Compound  Space group  Theory  Volume [Å³ per atom]  experiment
MgCo2Al6O12  #141  r²SCAN+U+rVV10  9.4  -
LaV15F48  #2  r²SCAN+U  12.9  -
HfP2S6  #84  r²SCAN+rVV10  23.4  -
CaTe  #194  r²SCAN+rVV10  32.3  CaTe (Fm-3m): volume 31.93 Å³/atom (diffraction)
Pt2BiSb3  #148  r²SCAN  23.6  -
Ga2Si2O7  #14  r²SCANh  10.7  -
Sn3O2Br2  #63  r²SCAN+rVV10  24.4  -
ordered W0.5Mo0.5Te2  #31  r²SCAN+rVV10  26.2  -
Ce8BiTh3O24  #164  r²SCAN  13.8  -
Ta26W3Bi  #123  GGA-PBEsol  17.7  -
RaSmCdPSe2  #62  r²SCAN+rVV10  28.2  -
Mg3WN4  #6  r²SCAN+rVV10  12.8  -